Calculated properties

SnGeSi (P3m1, No. 156) / PBE (remark: doubtful) / density of states within about 0.2 eV of the Fermi energy 0.064 states/eV per atom
ScNbN2Cl2 (P-6m2, No. 187) / PBEsol / density of states within about 0.2 eV of the Fermi energy 0.731 states/eV per atom
Mn3Fe3Ga2 (C2/m, No. 12), +2.4% biaxial strain in the (010) plane / r2SCAN / density of states within about 0.2 eV of the Fermi energy 0.537 states/eV per atom / near-E_F spin polarization -11.52 % / maximum local spin moment 2.869 μB
NbMoS3Se (P3m1, No. 156), at 2 GPa / GFN1-xTB (tight binding) / density of states within about 0.2 eV of the Fermi energy 0.737 states/eV per atom
PtGe3SeSTe2 (Pm, No. 6) / PBE / density of states within about 0.2 eV of the Fermi energy 0.357 states/eV per atom
Cs2AgGaCl6 (P4/mmm, No. 123) / PBE / density of states within about 0.2 eV of the Fermi energy 0.112 states/eV per atom
Pt3NiSi4 (Pm, No. 6), +2% biaxial strain in the (001) plane, other dimensions held / PBE / density of states within about 0.2 eV of the Fermi energy 0.283 states/eV per atom / average in-plane normal stress (+ tensile, − compressive) 6.900 GPa
TiW6 (Fmmm, No. 69) / r2SCAN / density of states within about 0.2 eV of the Fermi energy 0.569 states/eV per atom
LiAc4HgGe2 (R-3m, No. 166), +3% uniaxial strain along [0001], other dimensions held / r2SCAN / density of states within about 0.2 eV of the Fermi energy 0.885 states/eV per atom
rutile MoO2 (P42/mnm) / PW91 / density of states within about 0.2 eV of the Fermi energy 0.375 states/eV per atom / near-E_F spin polarization 45.28 % / maximum local spin moment 1.702 μB
CsMn2P2 (I4/mmm, No. 139) / PBE / density of states within about 0.2 eV of the Fermi energy 0.656 states/eV per atom / near-E_F spin polarization -68.03 % / maximum local spin moment 1.877 μB [experimental value: ordered moment 2.94 μB (for Mn, 3.5 K, neutron powder diffraction)]
Pt3Zn3TlSn (Amm2, No. 38) / r²SCAN+rVV10 / density of states within about 0.2 eV of the Fermi energy 0.263 states/eV per atom